Calculated properties

Crystal; Space group; Case; Theory; Remark; Result; experiment
Pd2AuLi; Fm-3m; -; LDA; -; formation energy from the elements -0.3 eV per atom; -
Sc₂InAlN₄; No. 47; -; PBE; -; calculated lowest direct bandgap 0.861 eV; -
delta-WN; P-6m2; +2% biaxial strain in the (0001) plane; r2SCAN; doubtful: the k-mesh, or the interpolation on it, may be too coarse; mean density of states in a window of roughly ±0.2 eV centred on E_F 0.494 states/eV per atom; -
Ru₂Ir₂Co; No. 160; -; PBEsol; -; magnetization M 0.3 μB/atom; -
manganese(II) bromide (MnBr₂); No. 12; under 3 GPa; WC; -; calculated bandgap energy 1.3 eV; MnBr2 (P-3m1): band gap = 5.1 eV (film, 2 layers, 1.7 K, scanning tunnelling spectroscopy)
cubic perovskite potassium zinc fluoride; No. 221; -1.6% [001] uniaxial strain; MACE-MPA-0 (machine-learned potential); -; "E(ε) − E(0) 1.052 meV/atom; stress along the uniaxial loading direction (positive for tension) -1.513 GPa"; -
Al4Te2SeS; Pm; +1% biaxial strain in the (100) plane; HSE06@PBE; -; calculated lowest direct bandgap 2.103 eV; -
Ba2TiSnO6; P4/mmm; -1.2% uniaxial strain along [001]; PBE; doubtful; m_h* (harmonic average over directions) 1.160 m_e; -
TiPtS₄; No. 10; -; r2SCAN; doubtful: it includes the strain energy of another functional's geometry; formation energy from the elements -0.9 eV per atom; -
alpha-quartz SiO2; P3121; -; r2SCAN; -; formation energy from the elements -3.0 eV per atom; formation enthalpy = -910.94 kJ/mol (alpha, 298 K)
VMoC₂; No. 123; at the lattice parameters of VNbC₂; PBE; -; "average nearest-neighbor distance ⟨d_NN⟩ 2.168 Å; average distance from the Mo site to its 6 nearest neighbors 2.174 Å"; -
Ni₃Ag₃In₂; No. 160; under 3 GPa; WC; -; mean density of states in a window of roughly ±0.2 eV centred on E_F 0.609 states/eV per atom; -
La2YScO6; P3m1; -; PBEsol; -; formation energy from the elements -3.5 eV per atom; -
ordered Hg₀.₅Zn₀.₅O; No. 156; -; SevenNet-l3i5 (machine-learned potential); -; "Voigt–Reuss–Hill shear modulus 22.28 GPa; isotropic Young's modulus in the Voigt–Reuss–Hill (VRH) scheme 62.07 GPa; C11 114.1 GPa; C12 73.80 GPa; C13 81.08 GPa; C33 200.4 GPa"; -
AgBiCl₄; No. 12; -; optB88-vdW; -; electron effective mass m* 0.76 m_e; -
epsilon-Cu₃Sn; No. 59; (001) in-plane biaxial strain of -2.4%; SevenNet-l3i5 (machine-learned potential); -; average volume per atom 14 Å³ per atom; unstrained Cu3Sn (Pmmn): volume = 14.05 Å³/atom (diffraction)
Na₃Cl₂I; No. 164; (0001) in-plane biaxial strain of +0.8%; PBE; -; "lowest zone-centre optic mode frequency (negative when imaginary) 57.67 cm-1; mean high-frequency relative permittivity 2.824"; -
Ni₂N₂O₇; No. 12; -; r2SCAN; -; magnetization M 0.0 μB/atom; -
cinnabar-type cadmium telluride; -; at the lattice parameters of HgTe; PET-OMAD-S (machine-learned potential); doubtful; lowest zone-centre optic mode frequency (negative when imaginary) 13.20 cm-1; -
molybdenum trioxide (MoO₃); No. 33; -; RPBE; -; electron effective mass m* 0.44 m_e; -
Mg₆ZnS₇; No. 166; (0001) in-plane biaxial strain of -0.75%; PET-OMat-S+D3(BJ) (machine-learned potential); -; "E(ε) − E(0) 1.047 meV/atom; mean in-plane stress (negative in compression) -1.341 GPa"; -
Ca₆SnPbO₂; No. 225; -; PBE; -; average volume per atom 23 Å³ per atom; -
gamma-CuBr; F-43m; +1.6% uniaxial strain along [110]; GFN1-xTB (tight binding); without LO-TO splitting; maximum zone-center phonon frequency (no LO-TO splitting) 169 cm-1; unstrained CuBr (F-43m): highest zone-centre phonon = 135 cm⁻¹ (77 K, inelastic neutron scattering)
BaCdAsF; No. 129; -; r2SCAN; -; calculated bandgap energy 1.3 eV; -
BaSnGe₃O₉; No. 188; -; PBEsol; -; electron effective mass m* 0.37 m_e; -
LuY₂N₃; No. 164; -; MS2; doubtful: it includes the strain energy of another functional's geometry; formation energy from the elements -1.9 eV per atom; -
TaWS₂Se₂; No. 156; (0001) in-plane biaxial strain of -3%; PBE+D3(BJ); -; "cell parameter a 3.191 Å; lattice parameter c 12.46 Å; density 8.868 g/cc; average nearest-neighbor distance ⟨d_NN⟩ 2.461 Å; minimum first-shell distance around S 2.406 Å; maximum distance from S to its first-shell neighbors 2.432 Å"; -
AlGaN2; R-3m; on the lattice of ScGaN2; PET-OMAD-S+D3(BJ) (machine-learned potential); -; bulk elastic modulus 130 GPa; -
TaVN2; P-6m2; -1% biaxial strain in the (0001) plane; PBEsol; without LO-TO splitting; maximum zone-center phonon frequency (no LO-TO splitting) 664 cm-1; -
Pt₂Co₂GeSi₃; No. 6; -; PBEsol; -; "density 10.30 g/cc; average nearest-neighbor distance ⟨d_NN⟩ 2.298 Å; cell parameter a 5.297 Å; b-axis lattice constant 3.391 Å; lattice parameter c 5.969 Å; β angle of the conventional unit cell 90.57 deg"; -
tetragonal silicon disulfide; No. 122; -; revPBE; -; electron effective mass m* 0.65 m_e; -
Ba₂FeSnO₆; No. 123; -; PBEsol; -; calculated bandgap energy 0.0 eV; -